| compound | symmetry | system | method | remark | result | experiment |
|---|---|---|---|---|---|---|
| MgZrIrRh | P-42m | - | GGA-PBEsol | - | softest optical mode frequency at q = 0 (negative if unstable) 94.85 cm-1 | - |
| BiInK$_2$I$_6$ | No. 146 | - | GGA-PBEsol | - | m<sub>e</sub>* 0.29 m_0 | - |
| ScTiCu | Cmmm | - | GGA-PBEsol | - | longitudinal sound speed in the polycrystalline material 5.478 km/s; polycrystalline shear wave velocity 2.837 km/s; elastic-constant Debye temperature T<sub>D</sub> 370.1 K | - |
| C<sub>10</sub>H<sub>6</sub>Ga<sub>2</sub>F<sub>4</sub>N<sub>4</sub> | C2/m | - | SCAN0 | - | theoretical minimum direct band gap 5.870 eV | - |
| NbZrPt2S8 | C2/m | - | rVV10 | - | mean density of states in a window of roughly ±0.4 eV centred on E<sub>F</sub> 0.280 states/eV per atom | - |
| Sn<sub>2</sub>Cd<sub>3</sub>Se<sub>2</sub>Te<sub>3</sub> | C2/m | - | PET-OMAD-S (machine-learned potential) | - | softest optical mode frequency at q = 0 (negative if unstable) 19.45 cm-1 | - |
| Y<sub>3</sub>PtZn<sub>2</sub> | P-3m1 | - | TASK | - | mean density of states in a window of roughly ±0.2 eV centred on E<sub>F</sub> 0.483 states/eV per atom | - |
| NaHSe | C2/m | - | r2SCAN+D3(BJ) | - | m<sub>e</sub>* 0.35 m_0 | - |
| Ge<sub>2</sub>S<sub>3</sub>Te | - | isolated sheet, biaxially strained in plane by -0.8% | GGA-PBEsol | doubtful | workfunction 5.16 eV | - |
| Ti<sub>5</sub>In | Cmmm | - | DFT-LDA | - | mean density of states in a window of roughly ±0.2 eV centred on E<sub>F</sub> 1.416 states/eV per atom | - |
| Cu2CoI4 | Fmm2 | - | r2SCAN meta-GGA | doubtful: two programs disagree under PBEsol | Im(ñ) at 589 nm 0.559 | - |
| ZrTaCSn | P3m1 | - | GGA-PBEsol | - | mean density of states in a window of roughly ±0.4 eV centred on E<sub>F</sub> 0.441 states/eV per atom | - |
| ScNi<sub>4</sub>Zn | F-43m | +1.5% biaxial strain parallel to (001) | HISS | - | theoretical band gap E<sub>g</sub> 0.00 eV | - |
| PtCu<sub>3</sub>Al<sub>6</sub> | P3m1 | -1.2% biaxial strain parallel to (0001) | r2SCAN meta-GGA | - | volume per atom 14.7 Å³/atom | - |
| SrCd2F6 | C2/m | - | DFT-LDA | - | ΔE<sub>f</sub> -3.00 eV/atom | - |
| La<sub>2</sub>GaTe | R-3m | - | DFT-LDA | doubtful: it includes the strain energy of another functional's geometry | ΔE<sub>f</sub> -0.95 eV/atom | - |
| Ni<sub>9</sub>AuSi<sub>2</sub> | P4/mmm | - | GGA-PBEsol | - | volume per atom 10.9 Å³/atom | - |
| ZnTaNi<sub>2</sub> | P4/mmm | - | HSE06 hybrid DFT | - | C<sub>13</sub> 148.8 GPa; C<sub>33</sub> 229.0 GPa; C<sub>44</sub> 117.9 GPa; Hill-averaged Poisson ratio 0.325; longitudinal sound speed in the polycrystalline material 4.854 km/s; polycrystalline shear wave velocity 2.474 km/s | - |
| FeCr2SnO6 | R3 | - | SevenNet-0 (machine-learned potential) | - | C<sub>44</sub> 57.48 GPa; Hill-averaged Poisson ratio 0.357; longitudinal sound speed in the polycrystalline material 6.654 km/s; polycrystalline shear wave velocity 3.141 km/s; elastic-constant Debye temperature T<sub>D</sub> 470.1 K | - |
| C<sub>26</sub>H<sub>10</sub>N<sub>4</sub>Se<sub>4</sub> | P-1 | - | rVV10 | - | volume per atom 12.2 Å³/atom | - |
| high-temperature BaSiO<sub>3</sub> | - | (100) in-plane biaxial strain of -3.6%, no out-of-plane cell relaxation | HSE06 hybrid DFT | - | theoretical minimum direct band gap 6.780 eV | - |
| CrB-type NbB | Cmcm | - | PET-OMAD-S (machine-learned potential) | - | volume per atom 11.2 Å³/atom | volume = 11.39 Å³/atom (diffraction) |
| CaGeBr<sub>6</sub> | Fm-3m | - | GGA-PBEsol | - | softest optical mode frequency at q = 0 (negative if unstable) -46.64 cm-1 | - |
| Nb<sub>3</sub>WS<sub>6</sub> | R3 | - | PET-OMAD-S (machine-learned potential) | without LO-TO splitting | highest-frequency Γ mode without LO–TO splitting 443 cm-1 | - |